{"formula": "Ta3Mo4", "sg": "C2/m", "xc": "PET-OMAD-S (machine-learned potential)", "Hill-averaged shear modulus GH [GPa]": 79.88, "VRH Young's modulus [GPa]": 214.5, "polycrystalline Poisson's ratio ν (Hill average)": 0.343, "longitudinal acoustic velocity (polycrystalline average) [km s⁻¹]": 4.961, "transverse elastic wave velocity in the polycrystal [km s⁻¹]": 2.427, "Debye temperature derived from elastic moduli [K]": 320.7}
{"formula": "cubic Sn3Si5", "sg": "P-43m", "xc": "DFT (LDA)", "remark": "doubtful", "CBM effective mass [m₀]": 0.17}
{"formula": "Mn3PdN", "sg": "P-4m2", "xc": "DFT-PBE", "ρ_calc [g/cm3]": 7.804, "mean nearest-neighbour distance [Å]": 2.110, "unit-cell parameter a [Å]": 3.950, "c [Å]": 3.891, "mean Pd-site bond distance (CN = 12) [Å]": 2.780}
{"formula": "hexagonal La2SnN2S2", "sg": "P-6m2", "xc": "PET-OMAD-S (machine-learned potential)", "heat of formation [eV atom⁻¹]": -0.83}
{"formula": "tetragonal FePt2Ni", "sg": "P4/mmm", "xc": "DFT-PBE", "total magnetic moment per atom [μ_B/atom]": 1.19}
{"formula": "TiSiN2O", "sg": "Cc", "case": "+2.4% biaxial strain in the (001) plane", "xc": "DFT-PBEsol", "mean atomic volume [A^3/atom]": 14.4}
{"formula": "rhombohedral calcium zirconium oxide", "sg": "R-3", "xc": "MACE-MPA-0+D3(BJ) (machine-learned potential)", "Debye temperature derived from elastic moduli [K]": 486.7}
{"formula": "rhombohedral TaCoAl10", "sg": "R-3", "case": "(0001) in-plane biaxial strain of -2.4%, no out-of-plane cell relaxation", "xc": "WC", "calculated band-gap energy [eV]": 0.00}
{"formula": "cubic Li2AuSb", "sg": "F-43m", "case": "at the lattice parameters of Li2AgSb", "xc": "DFT (LDA)", "D(E) averaged from about 0.2 eV below to about 0.2 eV above EF [states/eV per atom]": 0.091}
{"formula": "cubic Li4OS", "sg": "P-43m", "xc": "MACE-MPA-0 (machine-learned potential)", "lowest zone-centre optic mode frequency (negative when imaginary) [cm⁻¹]": 117.2}
{"formula": "double perovskite Ba2CoMoO6", "case": "P = 4.5 GPa", "xc": "PET-OMat-S (machine-learned potential)", "mean atomic volume [A^3/atom]": 13.2, "measured": "Ba2CoMoO6 (Fm-3m) at ambient pressure: volume 13.22 Å³/atom (diffraction)"}
{"formula": "ReO3-type tungsten(VI) oxide", "xc": "DFT-r2SCAN", "Hill-averaged shear modulus GH [GPa]": 135.9, "VRH Young's modulus [GPa]": 346.4, "stiffness matrix element C11 [GPa]": 663.0, "stiffness matrix element C12 [GPa]": 51.73, "stiffness matrix element C44 [GPa]": 73.49}
{"formula": "tetragonal Y2Ga3N5", "sg": "I4/mmm", "xc": "rSCAN", "remark": "doubtful", "harmonic average of the effective mass of holes over crystal directions [m₀]": 0.846}
{"formula": "hexagonal manganese(II) telluride", "sg": "P6_3/mmc", "case": "+2.25% [11-20]/[0001] shear strain", "xc": "DFT-PBEsol", "mean magnitude of the group velocity on the Fermi surface [10⁵ m/s]": 3.430, "largest local magnetic moment (spin contribution) [μ_B]": 3.743, "strain-induced change in total energy [meV atom⁻¹]": 1.066, "τ_shear [GPa]": 0.721, "measured": "unstrained MnTe (NiAs type, P63/mmc): ordered moment 5 μB (for Mn)"}
{"formula": "tetragonal BaCaTi2O6", "sg": "P4mm", "xc": "rigid-ion Morse (force field)", "remark": "doubtful: it relaxed to a cell whose proportions differ from the given one's by over 8%", "Hill-averaged shear modulus GH [GPa]": 90.98, "VRH Young's modulus [GPa]": 231.2, "stiffness matrix element C11 [GPa]": 247.6, "stiffness matrix element C12 [GPa]": 137.1, "stiffness matrix element C13 [GPa]": 125.3, "stiffness matrix element C33 [GPa]": 243.7}
{"formula": "rhombohedral Y2NP", "sg": "R-3m", "case": "+1.6% [1-100] uniaxial strain", "xc": "DFT-PBEsol", "mean atomic volume [A^3/atom]": 18.0}